Simulation summary

SOGGA run on orthorhombic ZrPtAg2 (Cmcm) finished: V/N = 17 Å^3/atom
AM05 run on cassiterite (stannic oxide), uniaxial [110] strain of +0.8% finished: V/N = 12 Å^3/atom; vs lab value: unstrained SnO2 (P42/mnm): volume 11.91 Å³/atom (diffraction)
r2SCAN run on orthorhombic K3VS2Se2 (Cmm2) finished: V/N = 59 Å^3/atom
PBEsol run on monoclinic ZrHf2TaN4 (P2/m) finished: V/N = 11 Å^3/atom
PET-MAD-S 1.6 (machine-learned potential) run on orthorhombic YSF (yttrium sulfide fluoride) (Pnma), (001) plane strained biaxially by -3% finished: V/N = 20 Å^3/atom; vs lab value: unstrained YSF (P63/mmc): volume 19.88 Å³/atom (diffraction)
MACE-MPA-0 (machine-learned potential) run on orthorhombic Zr2TiGeO8 (Imm2) finished: V/N = 12 Å^3/atom
MACE-MPA-0 (machine-learned potential) run on HfZrRu2Sb2 (P-4m2), -1.2% uniaxial strain along [110] finished: V/N = 21 Å^3/atom
PBEsol run on orthorhombic LiPr2O3H (Immm) finished: V/N = 11 Å^3/atom